Calculated properties

Sr4P2HBr (R-3m, rhombohedral) by r²SCAN → static k value 16
intermetallic Zr5In3 (Cmmm, orthorhombic) by AM05 (remark: doubtful: it includes the strain energy of another functional's geometry) → heat of formation -0.3 eV per atom
AuN2Te (P-1, triclinic) by rVV10 → bulk elastic modulus 11 GPa
Sc2NS (P6_3/mmc, hexagonal) by PET-OMat-S (machine-learned potential) → mean atomic volume 15 Å3/atom
intermetallic ScAuSn (P6_3mc, hexagonal) by LDA → DOS near EF (about ±0.2 eV) 0.258 states/eV per atom
intermetallic HfCu2Al (Fm-3m, cubic), at the lattice parameters of TiCu2Al by GGA-PBEsol → electron-phonon resistivity at 300 K 11 uOhm cm
BeO (beryllium oxide) (P4_2/mnm, tetragonal) by HSEsol → calculated Eg 8.9 eV; vs experimental value: BeO (wurtzite, P63mc): band gap 10.6 eV
CoN (cobalt nitride) (F-43m, cubic) by TM → DOS near EF (about ±0.2 eV) 0.746 states/eV per atom, average vF 4.801 10⁵ m/s
CsLiCdO2 (cesium lithium cadmium oxide) (C2/m, monoclinic) by HISS+SOC → calculated minimum direct band gap 3.651 eV
BaSr2Ga4O9 (barium strontium gallium oxide) (R32, rhombohedral), at the lattice parameters of BaSr2In4O9 by HSE06 → calculated minimum direct band gap 2.279 eV
SbInTe2 (R-3m) by r²SCAN → Hill-averaged shear modulus GH 23.32 GPa, Young's modulus E in the Hill approximation 57.48 GPa, elastic tensor component C11 70.53 GPa, elastic tensor component C12 18.58 GPa, elastic tensor component C13 25.70 GPa, elastic tensor component C33 45.25 GPa
SrCo2P2 (strontium cobalt phosphide) (P3_221, trigonal), at the lattice parameters of SrIr2P2 by SevenNet-l3i5 (machine-learned potential) (remark: without LO-TO splitting) → top zone-centre optical mode 291 cm^-1
CsBiS2 (cesium bismuth sulfide) (R-3m, rhombohedral) by GGA-PBEsol (remark: without LO-TO splitting) → top zone-centre optical mode 248 cm^-1
Lu3GeS2 (P-3m1, trigonal) by HSE06 → DOS near EF (about ±0.2 eV) 0.241 states/eV per atom
WGe2 (Fddd) by MS2 → calculated Eg 0.0 eV
Ti4CN2 (I4/mmm) by SG4 → mean atomic volume 11 Å3/atom
Y4AsP2Se (P2/m, monoclinic) by r2SCAN+D3(BJ) → calculated Eg 0.0 eV
BaCu2P4 (barium copper phosphide) (Fddd, orthorhombic), at the lattice parameters of BaAu2P4 by HSEsol → calculated Eg 0.6 eV
ordered WS1.25Se0.75 (P3m1, trigonal) by rVV10 → mean atomic volume 20 Å3/atom
intermetallic CaIrSn (P4/nmm, tetragonal), at a pressure of 4.5 GPa by HSE06 → mean atomic volume 22 Å3/atom
Ag2ZrCl6 (silver zirconium chloride) (R-3, rhombohedral), (0001) in-plane biaxial strain of -2% by HSE06+D3(BJ) → calculated Eg 4.0 eV
KSrHgSb (potassium strontium mercury antimonide) (F-43m, cubic) by GGA-PBEsol (remark: doubtful) → static k value 32
intermetallic ScAgCuIn (F-43m, cubic) by BEEF-vdW → heat of formation -0.3 eV per atom
ordered Cd0.5Zn0.5Te (Pmm2, orthorhombic), (001) in-plane biaxial strain of -2% by bond-order (force field) → lowest optical phonon frequency at Γ (imaginary shown as negative) 34.54 cm^-1
intermetallic AgIrZn2 (I-4m2, tetragonal), at the lattice parameters of MgIrZn2 by r2SCAN+SOC → DOS near EF (about ±0.2 eV) 0.422 states/eV per atom, average vF 5.799 10⁵ m/s
B2PBi (R3m) by r²SCAN (remark: without LO-TO splitting) → top zone-centre optical mode 762 cm^-1
ZnHfN2 (zinc hafnium nitride) (I4_1/amd, tetragonal) by DD-r2SCANH → calculated Eg 2.1 eV
Ba2CrTeO6 (Fm-3m) by SevenNet-l3i5 (machine-learned potential) (remark: without LO-TO splitting) → top zone-centre optical mode 531 cm^-1
Ti3Mo3Ge2Si (P-62m) by LAK → mean atomic volume 16 Å3/atom
KLaSSe (R3m, rhombohedral) by r²SCAN → heat of formation -2.2 eV per atom
BeZn3Se3Te (R3m, rhombohedral) by GGA-PBEsol → calculated Eg 0.8 eV
Cs2Te5 (cesium telluride) (C2/m, monoclinic), at the lattice parameters of Rb2Te5 by r²SCAN → lowest optical phonon frequency at Γ (imaginary shown as negative) 35.74 cm^-1